Calculated properties

[DFT (PBEsol)] VCu (Pmma), on the lattice of VPt: density of electronic states g(E) within roughly 0.2 eV on either side of the Fermi level = 1.079 states/eV per atom, average vF = 2.675 10⁵ m/s, directionally averaged bare plasma frequency = 4.308 eV, bulk resistivity × MFP, directional mean = 8.437 10⁻¹⁶ Ω m²
[DFT (r2SCAN)] rock salt zinc(II) oxide, -0.5% strain applied along the [111] axis (remark: without LO-TO splitting): highest phonon wavenumber at q = 0 (without LO–TO splitting) = 243 1/cm; vs expt.: ZnO (P63mc): highest zone-centre phonon = 552 cm⁻¹ (the silent B1 mode, at 10 K, by inelastic neutron scattering, on a single crystal)
[DFT (LDA)] Al2In2PAsSb2 (Fmm2): average volume per atom = 27.1 Å^3/atom
[DFT (PBEsol)] LuCuGe (P63mc) (remark: without LO-TO splitting): highest phonon wavenumber at q = 0 (without LO–TO splitting) = 231 1/cm
[DFT (r2SCAN)] CdNi2Ga (P4/mmm), at the lattice parameters of MgNi2Ga: 300 K lattice-scattering resistivity in the basal plane = 7.915 μΩ cm, phonon contribution to the c-axis resistivity at 300 K = 10.42 μΩ cm, electron-phonon coupling parameter = 0.335, electron mean free path λ (300 K) = 11.41 nm
[hybrid DFT (HSE06)] ordered MgTe0.75Se0.25 (Amm2): calculated direct gap Eg,dir = 2.760 eV
[DFT (PBEsol)] Sc3GaAl2N6 (P-3m1): frequency of the lowest Γ-point optical mode (negative values denote imaginary frequencies) = 98.40 1/cm, mean high-frequency relative permittivity = 8.304, average lattice thermal conductivity at 300 K = 11.71 W/m-K, phonon thermal conductivity κph in the plane normal to c at 300 K = 13.52 W/m-K, κL along the c axis at 300 K = 8.078 W/m-K, isotropic average of the lattice thermal conductivity tensor at 300 K in the absence of isotopic disorder = 11.74 W/m-K
[M08-HX] AgCl (P63mc): calculated direct gap Eg,dir = 5.108 eV; vs expt.: AgCl (phase not stated): smallest direct gap = 5.46 eV (4.2 K, exciton peak plus binding energy, optical absorption)
[M06] BeZnTe2 (Pmc21): calculated energy band gap = 3.19 eV
[hybrid DFT (HSE06)] HfV4W (F-43m), at the lattice parameters of TiV4W: density of electronic states g(E) within roughly 0.2 eV on either side of the Fermi level = 1.135 states/eV per atom
[hybrid DFT (HSE06)] ordered Mg0.75Zn0.25Se0.5Te0.5 (C2): calculated energy band gap = 2.92 eV
[DFT (r2SCAN)] ordered Sc0.5In0.25Al0.25N (P4mm): hole effective mass mh* harmonically averaged over directions = 0.618 m0